Calculated properties

| formula | symmetry | method | V/N [A^3/atom] | observed |
|---|---|---|---|---|
| wurtzite BeO | P63mc | PET-OMAD-S+D3(BJ) (machine-learned potential) | 6.8 | volume = 6.90 Å³/atom (diffraction) |
| FeCo2Pt | P4/mmm | DFT (PBEsol) | 11.9 | - |